Calculated properties

With r2SCAN+rVV10, we obtain for a two-dimensional crystal of ordered PbS₀.₅Se₀.₅ a calculated band-gap energy of 1.82 eV. Calculations on ordered Mg₀.₅Zn₀.₅SnO₃ (R3) with rigid-ion Morse (force field) (remark: without LO-TO splitting) yield an ω_max(Γ) of 753 cm-1. Calculations on CsAu3O2 (P-3m1) with PBEsol+U (remark: doubtful: it relaxed to a cell whose proportions differ from the given one's by over 8%) yield a C13 of 10.25 GPa, a C33 of 14.29 GPa, a C44 of 5.60 GPa, a ν (Hill average) of 0.319, a longitudinal wave velocity of the polycrystalline aggregate of 1.739 km s⁻¹ and an isotropic aggregate V_S of 0.897 km s⁻¹. With PBEsol, we obtain for AuBS₂ (I4̄2d) (constrained to the AgBS₂ lattice) a hole eff. mass (directional harmonic avg.) of 0.693 m₀. Calculations on LaRu3SiSb (P-6m2) (+1.6% uniaxial strain along [1-100]) with PBEsol yield a density of electronic states g(E) within roughly 0.2 eV on either side of the Fermi level of 0.801 states/eV per atom, a strain energy of 2.202 meV per atom and a uniaxial stress (+ tensile, − compressive) of 2.510 GPa. With PBEsol, we obtain for Al4PAs3 (Cm) a hole eff. mass (directional harmonic avg.) of 0.318 m₀. Calculations on WVO₄ (Pmn2₁) with PBE yield an E_f of -2.15 eV atom⁻¹. With GFN1-xTB (tight binding), we obtain for ordered InP₀.₄As₀.₆ (R3m) a C44 of 14.78 GPa, a ν (Hill average) of 0.365, a calculated Vickers hardness (empirical relation) of 2.622 GPa, a longitudinal wave velocity of the polycrystalline aggregate of 3.958 km s⁻¹, an isotropic aggregate V_S of 1.825 km s⁻¹ and a Θ_D (elastic) of 203.0 K. With PBEsol, we obtain for Ba2LaCu3O7 (Pmmm) (-1.5% biaxial strain in the (001) plane) (remark: doubtful) a density of electronic states g(E) within roughly 0.4 eV on either side of the Fermi level of 0.380 states/eV per atom. With PBE, we obtain for NaGdO₂ (I4₁/amd) (+3% equibiaxial strain in (001)) a calculated band-gap energy of 2.99 eV. Experimentally, unstrained PbTiO3 (P4mm) has an electronic permittivity of 6.25 and a refractive index of 2.668 (ceramic, at 633 nm). Calculations on tetragonal PbTiO3 (P4mm) (+3.6% biaxial strain in the (100) plane) with PBE yield an average electronic part of the relative permittivity of 6.627 and a long-wavelength index of refraction (isotropic average) of 2.574. Calculations on NbTi3Si3Ge (Pm) (-1% uniaxial strain along [100]) with PBEsol yield a density of electronic states g(E) within roughly 0.2 eV on either side of the Fermi level of 0.580 states/eV per atom, a strain energy of 0.605 meV per atom and a uniaxial stress (+ tensile, − compressive) of -1.325 GPa. Calculations on defect chalcopyrite ZnIn₂Se₄ ((001) biaxial strain, ε_∥ = +2%, ε_⊥ = 0) with PBEsol yield a lowest q = 0 optical phonon frequency ν_opt (minus sign if imaginary) of 65.53 cm-1. Experimentally, Si0.5Ge0.5 (diamond-type random alloy, Fd-3m) has a highest zone-centre phonon of 490 cm⁻¹ (film, 300 K, Raman scattering). With PBE, we obtain for zinc-blende Si₀.₅Ge₀.₅ (F4̄3m) (remark: without LO-TO splitting) an ω_max(Γ) of 395 cm-1. With PBE, we obtain for a two-dimensional crystal of InGe₂SbS₅ (remark: doubtful) an E_vac − E_CBM of 4.67 eV. With PBEsol, we obtain for Hf₄CoIr₃Sb₄ (P4̄3m) (ε_[111] = -1.5%, uniaxial) a calculated band-gap energy of 1.09 eV.